Simulation summary

Within HSE06, FrCs₃Br₄ in Cmmm, no. 65 is found to have a calculated bandgap energy of 5.33 eV.
PtCu₂ in Fm3̄m, no. 225 (keeping the PtAl₂ lattice) was studied in PBEsol, where its DOS within ~0.2 eV of EF equals 0.477 states/eV per atom and its mean magnitude of the group velocity on the Fermi surface equals 3.270 10⁵ m/s.
HfRhPdSn in F-43m was studied in HSE06 (remark: without LO-TO splitting), where its ω_max(Γ) equals 155 1/cm.
Within PBEsol, ZrCoNiSi₂ in I4̄m2, no. 119 (+2% strain along the [001] axis, no transverse cell relaxation) is found to have a calculated bandgap energy of 0.00 eV.
Within AM05, YNi₂GeP in I4mm, no. 107 is found to have a DOS within ~0.2 eV of EF of 0.445 states/eV per atom.
Within PBEsol, Cs₂PbSe₂O₈ in R3̄m, no. 166 (remark: without LO-TO splitting) is found to have an ω_max(Γ) of 884 1/cm.
H₃OCl in R3m, no. 160 was studied in r²SCAN+D3(BJ), where its heat of formation equals -0.96 eV/atom.
Within PBEsol, Ti₃Zr in P6̄m2, no. 187 (keeping the Sc₃Zr lattice) is found to have a resistivity–mean free path product in the basal plane of 13.45 10⁻¹⁶ Ω m² and a ρ0λ along c of 27.84 10⁻¹⁶ Ω m².
Within r²SCAN, MoRh2Zn in I4/mmm is found to have a calculated bandgap energy of 0.00 eV.
TiMo2Sb in P42/mmc was studied in HSE06, where its mean atomic volume equals 16.3 Å3/atom.
BaSr₂O₃ in Immm, no. 71 was studied in LDA, where its incompressibility equals 96 GPa.
Within HSE06, Au3InSb2 in I4/mmm is found to have a lowest zone-center optical phonon frequency (negative if imaginary) of 15.30 1/cm.
Rb₃NaLiI₅ in Imm2, no. 44 was studied in r²SCAN+D3(BJ)-ATM (remark: doubtful), where its harmonic average of the effective mass of holes over crystal directions equals 1.014 m_0.
Within PET-OMat-S (machine-learned potential), Sc₃Zr in Cmmm, no. 65 is found to have a G_VRH of 24.04 GPa, a Young's modulus E in the Hill approximation of 63.45 GPa, a VRH Poisson's ratio of 0.320, a longitudinal wave velocity of the polycrystalline aggregate of 4.817 km/s, a shear sound speed (polycrystalline) of 2.478 km/s and a Debye temperature from elastic wave velocities of 286.5 K.
Within PBEsol, K2SrIn in P4/mmm is found to have a ρ0λ along c of 22.29 10⁻¹⁶ Ω m².
Rb₂K₂SrCa₃Sb₄ in Fmm2, no. 42 was studied in r²SCAN+D3(BJ) (remark: doubtful: it includes the strain energy of another functional's geometry), where its heat of formation equals -0.98 eV/atom.
HgCd₃S₂Se₂ in R3m, no. 160 was studied in vdW-DF3-opt1, where its mean atomic volume equals 21.6 Å3/atom.
GaVO₄ in Cmcm, no. 63 was studied in LDA, where its heat of formation equals -2.46 eV/atom.
Ge2BiSbS5 in R3m was studied in rVV10, where its G_VRH equals 15.06 GPa, its Young's modulus E in the Hill approximation equals 39.76 GPa, its single-crystal elastic constant C11 equals 71.94 GPa, its single-crystal elastic constant C12 equals 34.21 GPa, its single-crystal elastic constant C13 equals 22.61 GPa and its single-crystal elastic constant C33 equals 43.64 GPa.
Within PET-MAD-S 1.6 (machine-learned potential), ScCuPb in F4̄3m, no. 216 is found to have a mean atomic volume of 20.8 Å3/atom.
Within GW (G₀W₀@r²SCAN), MgTiF₆ in Fm3̄m, no. 225 is found to have a calculated bandgap energy of 9.00 eV.
Within HSE06, Pb₂Cd₃STe₄ in R3m, no. 160 is found to have a calculated bandgap energy of 1.59 eV.
NbWS₄ in P2/m, no. 10 was studied in LDA, where its DOS within ~0.2 eV of EF equals 0.539 states/eV per atom.
Within PBEsol, Ca₂PdCuN₂ in Pmmm, no. 47 (remark: doubtful: it relaxed to a cell whose proportions differ from the given one's by over 8%; without LO-TO splitting) is found to have an ω_max(Γ) of 862 1/cm.
Ga₂TeS₄ in C2/m, no. 12 was studied in rVV10, where its heat of formation equals -0.54 eV/atom.
Within HSE06, BaSr₃Bi₂O in Immm, no. 71 is found to have a mean atomic volume of 33.3 Å3/atom.
Within r²SCAN, MgPb₂S₃ in Immm, no. 71 is found to have a me* of 0.27 m_0.
Within PBEsol, InAl₅P₄As₂ in P3m1, no. 156 (remark: without LO-TO splitting) is found to have an ω_max(Γ) of 457 1/cm.
Within PBEsol, Au₃Zn₂Al in Cmmm, no. 65 is found to have a mean atomic volume of 15.5 Å3/atom.
Within HSE06, Nb₅Sn in P2/m, no. 10 is found to have a DOS within ~0.4 eV of EF of 0.633 states/eV per atom.
ReIn in P6/mmm, no. 191 was studied in SevenNet-0 (machine-learned potential), where its lowest zone-center optical phonon frequency (negative if imaginary) equals -62.98 1/cm.
Within OFR2, Rh₂Sb in Fm3̄m, no. 225 is found to have a mean atomic volume of 17.8 Å3/atom. When Rh2Sb (Pnma) is measured, the volume is 15.89 Å³/atom (diffraction).